Calculated properties

Compound, Symmetry, System, measured, Functional, Result
ScNbO4, "Cmc21, No. 36", -, -, r²SCAN, formation energy -3.23 eV per atom
MoCu3, "Pmmn, No. 59", with the lattice vectors of MoNi3, -, SevenNet-0 (machine-learned potential), lowest optical phonon at the zone centre (negative if imaginary) 86.83 cm⁻¹
Rh3Ga, "Pm-3m, No. 221", -, -, DFT-LDA, elastic constant C44 117.9 GPa; Poisson's ratio (Hill average) 0.384
Sr2AuO2Br, R-3m, on the lattice of Sr2AuO2Cl, -, r2SCANh, calculated smallest direct gap 3.564 eV
Ba3Ti2S6, "I4/mmm, No. 139", "biaxial ε∥ = +1%, (001) plane", -, r²SCAN, net magnetic moment 0.15 μB per atom
InSbTe3, "R3m, No. 160", sheared by +4.5% between the [1-100] and [0001] axes, -, r2SCAN+D3(BJ), lowest optical phonon at the zone centre (negative if imaginary) 28.00 cm⁻¹
Heusler Co2MnGa, -, under uniaxial strain of +0.8% in the [110] direction, "unstrained Co2MnGa (L21 full Heusler (Cu2MnAl type), Fm-3m): saturation moment per atom = 1.012 μB (magnetometry)", optB86b-vdW, net magnetic moment 1.02 μB per atom
Al3P2As, "Imm2, No. 44", "biaxial ε∥ = +1.6%, (001) plane", -, GFN1-xTB (tight binding), "energy relative to the unstrained cell 3.130 meV/atom; mean in-plane stress, positive in tension 1.431 GPa"
PtAl6Ge2, "P-62m, No. 189", -, -, GGA-PBEsol, lattice constant a 6.653 Å; lattice constant c 3.929 Å; density 5.538 g/cm³; mean distance to the nearest neighbour 2.559 Å
Y2LuAlS6, "R3, No. 146", -, -, HSE, calculated smallest direct gap 3.463 eV
K2CdSiTe4, "I-42m, No. 121", -, -, r²SCAN, static dielectric constant 9.6
Cd5ZnS4Se2, Cm, -, -, PET-OMat-S (machine-learned potential), bulk modulus 51 GPa
MgSc2SeSTe2, "P1, No. 1", -, -, r2SCAN+SOC, calculated band gap 1.64 eV
YMn2Si2, Fmmm, -, -, MACE-MPA-0 (machine-learned potential), volume 15.8 Å³ per atom
Ti3CuAl2, "P4/mmm, No. 123", -, -, optPBE-vdW, bulk modulus 116 GPa
Y3SnC, Pm-3m, -, -, HISS, density of states within about 0.4 eV of the Fermi level 0.371 states/eV per atom